We ran HSE06 on cotunnite-type SrH2 [Pnma, #62] and found that its calculated electronic band gap is 4.15 eV.
We ran r2SCAN's harmonic phonons, and in part a learned potential's expansion of a structure that it relaxed and DFT didn't on defect chalcopyrite ZnGa2Te4 [I-4] and found that its zero-point renormalization of the band gap (r2SCAN phonons) is -51 meV, its vibrational correction to the static bandgap at 300 K from r2SCAN lattice dynamics is -164 meV and its slope of E_g(T) near 300 K with phonons from r2SCAN is -0.480 meV/K.
When Hg4TeS3 [Pmn21, #31] is calculated with r2SCAN+rVV10, the net magnetization is 0.00 μB per atom.
We ran HSE06+D3 on Cs2Ag2ZrTe4 (cesium silver zirconium telluride) [C222, #21] and found that its net magnetization is 0.00 μB per atom.
We ran r2SCAN on the Mn-Ga compound Mn5Ga6 [C2/m, #12] and found that its B_0 is 82 GPa.
When the Mn-Ga compound MnGa3 [P42/mnm, #136] is calculated with r2SCAN+DMFT at 600 K with a fixed double counting, the share of the density of states projected onto magnetic ions at the poorer gap edge in dynamical mean-field theory (0 if there is no gap or a wide band sets it) is 0.00 %.
When Ba3WN4 [Pbca] is calculated with r2SCAN, the volume is 21.7 Å³/atom.
When NaAsTe2 [C2/c, #15] is calculated with r2SCAN+rVV10, the volume is 30.4 Å³/atom.
We ran r2SCAN on NaCa2Cl5 (sodium calcium chloride) [Cmcm, #63] and found that its net magnetization is 0.00 μB per atom.
We ran r2SCAN on Rh5Ga2As (rhodium gallium arsenide) [Pbam, #55] and found that its elastic shear modulus is 75 GPa and its Young's modulus is 199 GPa.
We ran r2SCAN+rVV10 on CuCo2S4 (copper cobalt sulfide) [Fd-3m, #227] and found that its crystal density is 4.96 g/cm3, its formation energy ΔE_cp relative to the most competing phases is -43 meV/atom, its atomization energy per atom is 4.31 eV atom⁻¹ and its D(E_F) is 0.57 per eV per atom. Experiment gives it a density of 4.84 g/cm³ (carrollite).
We ran r2SCAN on L21 Ni2HfGa and found that its crystal density is 11.15 g/cm3, its formation energy ΔE_cp relative to the most competing phases is 55 meV/atom, its atomization energy per atom is 5.20 eV atom⁻¹ and its D(E_F) is 0.68 per eV per atom.
When MgZn3O4 (magnesium zinc oxide) [Pm-3m, #221] is calculated with r2SCAN, the volume is 9.6 Å³/atom.
When ZnAlON [Pmc21, #26] is calculated with HSE06, the calculated electronic band gap is 3.44 eV.
We ran r2SCAN+U on BaAg2MnV2O8 [P-3, #147] and found that its volume is 13.9 Å³/atom. Measurements on it find a volume of 13.95 Å³/atom (diffraction).
We ran r2SCAN on LiAlO2 [I-42d] and found that its E_f is -2.94 eV atom⁻¹. In experiments on LiAlO2 (γ, P41212), the formation enthalpy is -1188.7 kJ/mol (298.15 K, solution calorimetry).
We ran r2SCAN on corundum-type In2S3 and found that its elastic shear modulus is 28 GPa and its Young's modulus is 75 GPa.
We ran derived from r2SCAN and from AFQMC on cohesion (with the RPA's size correction) on TlSbTe2 [R-3m, #166] and found that its AFQMC cohesive energy density is 0.0795 eV/Å³.
We ran PBEsol on the (110) face of Ti-Co-Bi compound TiCoBi [F-43m, #216] (NSP calculation) and found that its specific surface energy is 1.64 J/m².
When As2Se2S [C2/m, #12] is calculated with rev-vdW-DF2, the net magnetization is 0.00 μB per atom.
We ran r2SCAN+U on johannsenite (CaMnSi2O6) and found that its elastic shear modulus is 57.9 GPa and its Young's modulus is 147 GPa.
We ran PBEsol on MgRhSb (magnesium rhodium antimonide) [F-43m, #216] and found that its net magnetization is 0.00 μB per atom.
We ran r2SCAN on Al5As2PSe3 [Pmm2, #25] and found that its crystal density is 3.54 g/cm3, its formation energy ΔE_cp relative to the most competing phases is 6 meV/atom and its atomization energy per atom is 3.97 eV atom⁻¹.
We ran r2SCAN on ZnBe3Te4 [P-43m] and found that its E_f is -0.47 eV atom⁻¹.
We ran r2SCAN+rVV10 on the (101) surface of Cu2Al2Te3Se [C2] and found that its specific surface energy is 0.56 J/m².
We ran r2SCAN on the (041) face of Na-Pt-Pb compound NaPtPb2 [Cmcm, #63] and found that its work function Φ is 3.44 eV.
We ran r2SCAN+D4 on the (10-1) surface of P4O3S6 [P21/m] and found that its specific surface energy is 0.13 J/m².
We ran PBEsol on Y3RuGe2 (yttrium ruthenium germanide) [Pnma, #62] and found that its calculated electronic band gap is 0.00 eV.
We ran r2SCAN on LaMn2Si2 (lanthanum manganese silicide) [I4/mmm, #139] and found that its E_f is -0.63 eV atom⁻¹.
We ran r2SCAN on the Ti-In compound TiIn [P4/mmm, #123] and found that its crystal density is 6.98 g/cm3, its formation energy ΔE_cp relative to the most competing phases is -25 meV/atom, its atomization energy per atom is 3.80 eV atom⁻¹ and its D(E_F) is 0.38 per eV per atom.
We ran r2SCAN on B6O [Cmcm] and found that its volume is 7.3 Å³/atom. In experiments on B6O (R-3m), the volume is 7.34 Å³/atom (diffraction).
We ran derived from the RPA on formation and cohesion (on r2SCAN's orbitals) on BaCa2Ti2H14 [I4/mmm] and found that its formation energy per hydrogen atom in the random phase approximation is -0.691 eV.